First-principles data

Task: estimate the HSE06@PBE result for a sheet of HfSSe (P2/m) (1 layer).
Answer: computed smallest direct gap 1.509 eV

Task: estimate the PBE+D3(BJ) result for MoWSe4 (C2/m).
Answer: computed smallest direct gap 1.203 eV
When MoWSe4 (alloy, P63/mmc) is measured, the smallest direct gap is 1.56 eV (optical absorption at room temperature).

Task: estimate the HSE06@PBE result for the (100) surface of GaAl2NP2 (I-4m2) (7.3 Å film).
Answer: computed smallest direct gap 1.658 eV

Q: What does DFT (r2SCAN) give for ordered WSe1.5S0.5 (Cm)?
A: The computed smallest direct gap is 1.568 eV.

Q: What does HSE06@PBE give for a (11-20)-oriented Ba2OS surface (P3m1) (film thickness 4.6 Å)?
A: The computed smallest direct gap is 3.053 eV.

Q: What does HSEsol give for a (11-20)-oriented Mg2CdZn2S5 surface (R3m) (film thickness 7.9 Å)?
A: The computed smallest direct gap is 3.534 eV.

Q: What does HSE06@PBE give for the (100) surface of BeAgGaS3 (P-1) (14.6 Å film)?
A: The computed smallest direct gap is 1.668 eV.

Q: What does DFT-PBEsol give for bismuth antimonide (R3m) (remark: doubtful: the gap is so narrow that the bands may be crossed or inverted)?
A: The computed smallest direct gap is 0.368 eV.

Task: estimate the LAK result for Ag2PdO2 (Immm).
Answer: computed smallest direct gap 1.314 eV

Q: What does HSEsol give for a (100)-oriented hafnium oxide surface (Pca2_1) (film thickness 10.4 Å) (remark: doubtful: the cells may differ in a second way, such as a distortion that only some of them made, so their differences needn't come from the stated change)?
A: The computed smallest direct gap is 5.669 eV.
In the lab, bulk HfO2 (monoclinic, P21/c) shows a smallest direct gap of 5.61 eV (powder, 300 K, diffuse reflectance).

Task: estimate the DFT (LDA) result for a (010)-oriented In2GaAs2Sb surface (Imm2) (film thickness 12.9 Å).
Answer: computed smallest direct gap 0.471 eV

Task: estimate the optB88-vdW result for a (001)-oriented yttrium oxide surface (P-42_1c) (film thickness 5.9 Å).
Answer: computed smallest direct gap 2.891 eV
When bulk Y2O3 (bixbyite, Ia-3) is measured, the band gap is 5.5 eV.